First-principles data

[PET-OMat-S (machine-learned potential)] ScGaN2 (space group P3m1), at 5 GPa: mean atomic volume = 12.8 Å^3/atom
[r2SCAN] AlB2-type ZrB₂, (11-20) plane strained biaxially by -1.6%: mean atomic volume = 10.0 Å^3/atom [measured: unstrained ZrB2 (P6/mmm): volume = 10.18 Å³/atom (diffraction)]